crystal, space group, case, measured, method, remark, result
Zn₃ScAlO₆, "R3m, no. 160", -, -, HSE, -, computed E_gap 3.90 eV
Fe₄Al₃Si, "I4/mmm, no. 139", -, -, r²SCAN, -, magnetic moment per atom 0.00 Bohr magnetons per atom
Hg₂CdTe₂S, "Cmc2₁, no. 36", -, -, r²SCAN+rVV10, -, V/N 31.2 Å^3/atom
CuAl₂S₄, "Fd3̄m, no. 227", -, -, HSE, -, computed E_gap 0.00 eV
trirutile-type magnesium tantalate (100) surface, -, -, -, r²SCAN, -, E_surf 1.29 J/m2
MgSc₂S₄ (magnesium scandium sulfide), "Fd3̄m, no. 227", -, -, r²SCAN+rVV10, -, ΔHf -2.07 eV per atom
Cu₂MgSiS₄, "I4̄2m, no. 121", -, "Cu2MgSiS4 (orthorhombic, Pmn21): density = 3.392 g/cm³ (from X-ray cell); Cu2MgSiS4 (Pmn21): band gap = 3.2 eV (powder, UV/Vis/NIR diffuse reflectance)", HSE06+D3, -, computed smallest direct gap 3.16 eV; mass per unit volume 3.53 g/cm^3; ΔE vs. competing phases 2 meV/atom
Ti₃V₂O₉, "C2/c, no. 15", -, -, r²SCAN+U, -, magnetic moment per atom 0.00 Bohr magnetons per atom
CsNaS, P4/nmm, -, -, r²SCAN+rVV10, -, ΔHf -1.32 eV per atom
Ag₂HgSiTe₄, "I4̄, no. 82", -, -, "an independent-particle absorption spectrum (r²SCAN+rVV10, shifted to HSE06's gap)", -, computed optical absorption edge minus bandgap 0.04 eV; birefringence value (Δn) at λ = 589 nm 0.068; index of refraction at 589 nm 4.21
ZnAl₄As₄S, "R3m, no. 160", -, -, r²SCAN, -, V/N 22.3 Å^3/atom
ordered ErTe₀.₅Se₀.₅, "R3̄m, no. 166", -, -, r²SCAN+rVV10, 4f moments left out, magnetic moment per atom 0.00 Bohr magnetons per atom
CuIn₃P₂Te₂, "P4̄m2, no. 115", -, -, r²SCAN, -, "BTE-calculated LTC along the a axis at room temperature using r2SCAN 12.97 W m-1 K-1; lattice contribution to the thermal conductivity along b at room temperature (Boltzmann transport, r2SCAN meta-GGA) 12.97 W m-1 K-1; κph ∥ c (300 K, BTE, r2SCAN) 7.76 W m-1 K-1; Λ at κ_cum/κL = 0.5 (r2SCAN phonon BTE, 300 K) 115.2 nm; isotopically pure average lattice thermal conductivity at room temperature (r2SCAN, BTE) 11.39 W m-1 K-1; four-phonon scattering fraction for heat-carrying modes at room temperature from the Boltzmann transport equation with r2SCAN 18.8 %"
SrLu₂O₄ (strontium lutetium oxide), "Pnma, no. 62", -, -, Boltzmann equation in the hybrid HSE06, -, "HSE06 BTE fraction of phonon thermal conductivity arising from intermode tunneling at room temperature 7.69 %; lattice thermal conductivity anisotropy ratio κ_max/κ_min at room temperature (BTE, HSE06) 2.72; HSE06 lattice thermal conductivity along the least conductive direction at room temperature 3.36 W m-1 K-1; HSE06-BTE average phonon linewidth normalized by frequency at room temperature 2.34 %; orientationally averaged κph at room temperature from the BTE with HSE06 force constants 5.36 W m-1 K-1"
Na₃CuO₂, "P4₂/mnm, no. 136", -, -, r²SCAN, -, mass per unit volume 2.74 g/cm^3; ΔE vs. competing phases 0 meV/atom; cohesive energy per atom 3.38 eV per atom
diopside (CaMgSi2O6), C2/c, -, -, DD-RSH-CAM, -, computed minimum direct energy gap less the fundamental gap with the dielectric-dependent range-separated hybrid DD-RSH-CAM 0.00 eV
orthorhombic NiGe, Pnma, -, -, r²SCAN, -, charge-current spin polarization Pj (majority spin positive) 0.00 %; smallest principal plasma frequency 4.77 eV; highest Drude plasma frequency along any direction 5.48 eV; product of bulk resistivity and electron mean free path 13.5 10⁻¹⁶ Ω m²; resistivity times electron mean free path along the axis where the product is smallest 11.9 10⁻¹⁶ Ω m²; highest ρλ among the transport axes 16.6 10⁻¹⁶ Ω m²
CuMnBr₄, "I4̄, no. 82", -, -, HSE, -, computed smallest direct gap 1.87 eV
CuGaI₄, "I4̄, no. 82", -, -, "an independent-particle absorption spectrum (r²SCAN, shifted to HSE06's gap)", -, Abbe coefficient 10.4; long-wavelength birefringence in the independent-particle approximation 0.029; polarization-dependent absorption edge shift 0.02 eV; long-wavelength refractive index (IPA) 2.12; high-frequency dielectric constant ε∞ in the independent-particle approximation 4.47; computed optical absorption edge minus bandgap 0.08 eV
TiW₅, "Cmmm, no. 65", -, -, "r²SCAN, with independent particles", -, extinction coefficient k of the film at 193 nm 3.44; film n at 193 nm 1.41; thickness for OD 3 at 193 nm 31 nm
Rb2SiAs2, Ibam, (100) surface, -, r²SCAN, -, E_surf 0.23 J/m2
MoNiB2, Pnma, -, -, r²SCAN, -, ΔHf -0.39 eV per atom
MoTeSe, Cm, -, -, r²SCAN+rVV10, -, shear modulus G 26 GPa; modulus of elasticity 66 GPa
GaAlN2, P3m1, -, -, "a calculation of effective masses (r²SCAN on HSE06's structure, without spin-orbit coupling)", -, energy separation to the next band at the valence band maximum 0.00 eV
Sc₃AlSi₂, "Cmcm, no. 63", -, -, r²SCAN, -, ΔHf -0.73 eV per atom
Zn₃Al₂Te₆, "C2, no. 5", -, -, r²SCAN+rVV10, -, V/N 29.5 Å^3/atom
Tm₃Ni₃Al, "Cmcm, no. 63", -, -, r²SCAN, -, mass per unit volume 9.30 g/cm^3; ΔE vs. competing phases 16 meV/atom; D(EF) 0.70 per eV per atom
Ta₇W₅ (106) surface, "P4/mmm, no. 123", -, -, r²SCAN, -, E_surf 2.97 J/m2
Rh₂CoAl (331) surface, "Fm3̄m, no. 225", -, -, r²SCAN, -, electron work function 4.66 eV
Ba₅Bi₃O, "I4/mcm, no. 140", -, -, r²SCAN, -, mass per unit volume 6.25 g/cm^3; ΔE vs. competing phases 3 meV/atom; cohesive energy per atom 3.78 eV per atom
Cs₃VF₈, "P6₃mc, no. 186", -, -, r²SCAN+U, -, computed smallest direct gap 1.58 eV; computed electronic band gap Eg with SOC included 1.55 eV
TiMo₃, "Immm, no. 71", -, -, r²SCAN, -, mass per unit volume 8.92 g/cm^3; ΔE vs. competing phases 7 meV/atom; cohesive energy per atom 5.51 eV per atom; D(EF) 0.63 per eV per atom